Simulation summary

compound, space group, system, theory, remark, result, measured
trigonal GaBNAs, "P3m1, trigonal", at the lattice parameters of AlBNAs, DFT-LDA, -, D(E) averaged from about 0.2 eV below to about 0.2 eV above EF 0.218 states/eV per atom, -
tetragonal CaRhO2S, "P4/mmm, tetragonal", -, MACE-MPA-0 (machine-learned potential), -, E_f -1.16 eV/atom, -
quartz (SiO2), "P3_221, trigonal", -, rigid-ion Morse (force field), -, elastic constant C44 49.42 GPa; VRH Poisson's ratio 0.105; vL (polycrystal) 5.933 km/s; polycrystalline shear wave velocity 3.940 km/s; Debye temperature from elastic constants 550.2 K, "C44 = 58.2 GPa (α-quartz, single crystal, constant electric field), Poisson's ratio = 0.082 (trigonal, polycrystal, 293 K, isotropic average from single-crystal data), longitudinal speed of sound = 5900 m/s, or 5.9 km/s (quartz), transverse speed of sound = 4.09 km/s (295 K, Voigt-Reuss-Hill average of measured elastic constants), Debye temperature = 586 K (quartz, single crystal)"
orthorhombic CoAl2, "Cmmm, orthorhombic", at 5 GPa, SevenNet-0 (machine-learned potential), doubtful: it relaxed to a cell whose proportions differ from the given one's by over 8%, mean atomic volume 12.4 A^3/atom, -
In3GaSe3S, -, "nanosheet, biaxial in-plane strain ε = +1.2%", DFT (PBE), -, "calculated direct gap Eg,dir 1.774 eV", -
Hf2ZrSnO8, R3m, -, HSE06 hybrid DFT, -, "calculated direct gap Eg,dir 4.524 eV", -
rhombohedral ordered Al0.4Ga0.6As, "R3m, rhombohedral", -, GFN1-xTB (tight binding), -, mean atomic volume 23.1 A^3/atom, -
tetragonal ordered Cd0.5Zn0.5S, "P-4m2, tetragonal", -, r2SCAN meta-GGA, without LO-TO splitting, top zone-centre optical mode 310 cm-1, -
hexagonal PbHgSeTe, "P6_3mc, hexagonal", -, DFT-LDA, doubtful: it includes the strain energy of another functional's geometry, E_f -0.08 eV/atom, -
Pt2GeSi, Pmc21, -1.5% uniaxial strain along [010], PET-OMat-S (machine-learned potential), -, "energy relative to the unstrained structure 1.675 meV atom⁻¹; σ (uniaxial, tension positive) -2.194 GPa", -
orthorhombic NiCu2Al, "Cmmm, orthorhombic", -, RPBE, -, calculated bandgap energy 0.00 eV, -
epsilon-InSe, "P-6m2, hexagonal", -, HSE06 hybrid DFT, -, calculated bandgap energy 0.92 eV, "band gap = 1.31 eV (4 K, near-band-edge photoluminescence peak)"